r2SCAN+rVV10 run on ordered HfS1.5Te0.5 (P3m1, no. 156) finished: cell volume per atom = 24.3 Å³ per atom
LDA run on Ga6P2AsSb3 (P3m1, no. 156), (0001)-plane biaxial strain: -1% finished: cell volume per atom = 23.8 Å³ per atom
r²SCAN run on Mo2Ta3Nb4 (P-3m1, no. 164) finished: cell volume per atom = 17.4 Å³ per atom
rev-vdW-DF2 run on Ga2AlN2P (P63mc), -1.5% uniaxial strain along [1-100] finished: cell volume per atom = 14.1 Å³ per atom
GGA-PBEsol run on L10 PtNi, (100)-plane biaxial strain: -1.2% finished: cell volume per atom = 12.7 Å³ per atom
HSE run on SrCa5Pt3Li3 (Cm) finished: cell volume per atom = 28.9 Å³ per atom
GGA-PBEsol run on La2STeH2 (P-3m1) finished: cell volume per atom = 19.5 Å³ per atom
MACE-MPA-0 (machine-learned potential) run on Nb2PtAl3 (R-3m) finished: cell volume per atom = 15.7 Å³ per atom
HSE run on Ga2ScY5O2 (Amm2, no. 38) finished: cell volume per atom = 20.5 Å³ per atom
mBEEF run on Hg2SiTe4 (I-42m, no. 121) finished: cell volume per atom = 34.9 Å³ per atom
GGA-PBEsol run on Pd2Co7 (P-62m, no. 189) finished: cell volume per atom = 11.6 Å³ per atom
PET-MAD-S 1.6 (machine-learned potential) run on TiZrHfN3 (P2/m, no. 10) finished: cell volume per atom = 11.1 Å³ per atom
GGA-PBEsol run on ZnPd2Mn (Fm-3m, no. 225) finished: cell volume per atom = 14.0 Å³ per atom
PET-OMat-S+D3(BJ) (machine-learned potential) run on Mg2Ga2S5 (P-3m1), +1% biaxial strain in the (0001) plane finished: cell volume per atom = 20.2 Å³ per atom
GGA-PBEsol run on CuMn4Hf5 (P4/mmm, no. 123) finished: cell volume per atom = 15.4 Å³ per atom
r²SCAN run on cooperite (PtS), (001)-plane biaxial strain: +0.75% finished: cell volume per atom = 18.8 Å³ per atom [observed: unstrained PtS (P42/mmc): volume = 18.36 Å³/atom (diffraction)]